| compound | space group | theory | computed smallest direct gap [eV] | experiment |
|---|---|---|---|---|
| ZrPtS4 | P2/m | PBE+D3(BJ) | 0.829 | - |
| CsRbMg2Cl6 | P-6m2 | GGA-PBEsol | 4.830 | - |
| indium(II) sulfide (InS) | Pnnm | GW (G₀W₀@PBE) | 2.533 | smallest direct gap 2.45 eV (single crystal, 290 K, electroreflectance) |
| CdZnTeSe | R3m | HSE06@PBE | 1.543 | - |